DFT results

| Crystal | Symmetry | System | Functional | Calculated smallest direct gap [eV] | experiment |
|---|---|---|---|---|---|
| K2Sn2S5 | C2/c | after r2SCAN+rVV10 structural relaxation | PBE0 | 3.28 | - |
| CaZn2N2 | P-3m1 | geometry: r2SCAN | evGW0 | 2.07 | band gap 1.9 eV (crystalline CaZn2N2, powder, 300 K, optical absorption) |
| KAg11V4O16 | Pbca | - | HSE06+D3 | 2.17 | - |
| palladium iodate | Pbca | after r2SCAN+rVV10 structural relaxation | G0W0 from r2SCAN, plus r2SCAN's shift by spin-orbit coupling | 2.87 | - |
| rock-salt RbCl | Fm-3m | on the r2SCAN+rVV10 structure | G0W0 from PBE | 8.00 | band gap 8.3 eV |
| K2ZnSn2Se6 | P4/ncc | on the r2SCAN+rVV10 structure | PBE0 | 3.24 | - |
| berthierite (FeSb2S4) | Pnma | - | LAK | 0.80 | - |
| Tl2Hg3S4 | C2/c | - | HSE | 2.63 | - |